When holmium nitride (space group Fm-3m) is calculated with BEEF-vdW, the E_f is -1.7 eV per atom. In the lab, it shows a formation enthalpy of -356 kJ/mol (rock salt).
We ran DFT-PBE on AlOCl (space group Pmmn) and found that its unit-cell parameter a is 3.170 angstrom, its unit cell dimension b is 3.663 angstrom and its unit-cell parameter c is 8.909 angstrom. In experiments on it, a = 3.61, b = 3.62, c = 7.67 Å (diffraction, on the paper's own axes).
When CsCuS6 (space group P-1) is calculated with B3LYP (remark: it relaxed far from the starting structure), the E_f is -0.4 eV per atom.
When nickel tantalate (space group P42/mnm) is calculated with r2SCANh, the calculated minimum direct band gap is 4.21 eV.
We ran HSE06+D3 on orthorhombic cesium lead bromide and found that its elastic tensor component C33 is 18.2 GPa, its elastic tensor component C44 is 6.2 GPa and its elastic tensor component C66 is 7.6 GPa.
When gray antimony (Sb) is calculated with r2SCAN+rVV10, the average volume per atom is 31 Å^3/atom. In the lab, Sb (R-3m) shows a volume of 30.20 Å³/atom (diffraction).
When LuCd4O(BO3)3 (space group Cm) is calculated with revPBE, the unit-cell parameter a is 8.080 angstrom, the unit cell dimension b is 16.065 angstrom, the unit-cell parameter c is 3.525 angstrom and the crystallographic angle β is 100.32 °.
We ran hybrid DFT (HSE06) on orthorhombic zinc silicon nitride and found that its average volume per atom is 10 Å^3/atom.
We ran DFT-PBE on europium monoxide (space group Fm-3m) and found that its unit-cell parameter a is 5.062 angstrom. When it is measured, a = 5.144 Å (298.15 K).
When zinc-blende ZnSe is calculated with PBE+D3 (remark: of the electrons alone, at long wavelengths), the refr. index is 2.69 and the birefringence magnitude is 0.000. As measured, it has a refractive index of 2.43 (IR window material).
When 2D layered perovskite cesium antimony iodide (r2SCAN+rVV10 optimized structure) is calculated with G₀W₀@PBE, the calculated minimum direct band gap is 2.30 eV.
When alpha-strontium phosphate is calculated with revPBE, the rigidity modulus μ of the isotropic aggregate is 27.8 GPa, the effective isotropic Young modulus Y is 73.3 GPa, the isotropic Poisson's ratio is 0.320, the elastic tensor component C11 is 115 GPa, the elastic tensor component C12 is 56.5 GPa and the elastic tensor component C13 is 34.6 GPa.
We ran HSEsol on L12 FePd3 and found that its magnetic moment is 1.2 Bohr magnetons per atom. Experiment gives it a saturation moment per atom of 1.1 μB (Cu3Au type, polycrystal, atomically ordered, extrapolated to 0 K, magnetisation).
When cubic Laves phase LaIr2 is calculated with DFT-PBE, the E_f is -0.7 eV per atom.
We ran r2SCAN0 on elpasolite cesium silver bismuth bromide and found that its calculated band gap is 3.1 eV. Experiment gives Cs2AgBiBr6 (Fm-3m) a band gap of 1.95 eV (double perovskite, diffuse reflectance).
When potassium tetracyanomercurate (space group Fd-3m) is calculated with BLYP, the E_f is 0.0 eV per atom. In the lab, it shows a formation enthalpy of -32.2 kJ/mol.
We ran optB88-vdW on alpha-FeP4 (space group P21/c) and found that its unit-cell parameter a is 4.650 angstrom, its unit cell dimension b is 13.766 angstrom, its unit-cell parameter c is 7.052 angstrom and its crystallographic angle β is 101.59 °.
We ran DFT (LDA) on tetragonal PWO and found that its bulk elastic modulus is 84 GPa. As measured, it has a bulk modulus of 67 GPa.
We ran BEEF-vdW on trigonal lithium hexafluorozirconate and found that its unit-cell parameter a is 5.092 angstrom and its unit-cell parameter c is 4.737 angstrom. As measured, it has a = 4.973, c = 4.658 Å (diffraction).
We ran OFR2 on zinc disulfide (space group Pa-3) and found that its average volume per atom is 17 Å^3/atom.
When ScCu2 (space group I4/mmm) is calculated with revPBE+D3, the E_f is -0.2 eV per atom.
We ran r2SCAN+D3 on europium diselenide (space group I4/mcm) and found that its E_f is -1.6 eV per atom.
When spinel iron orthogermanate is calculated with r2SCAN+U (remark: in its own antiferromagnetic order), the magnetic moment is 0.0 Bohr magnetons per atom.
When AlB2-type TiB2 (space group P6/mmm) is calculated with revPBE, the average volume per atom is 9 Å^3/atom. In experiments on it, the volume is 8.59 Å³/atom (diffraction).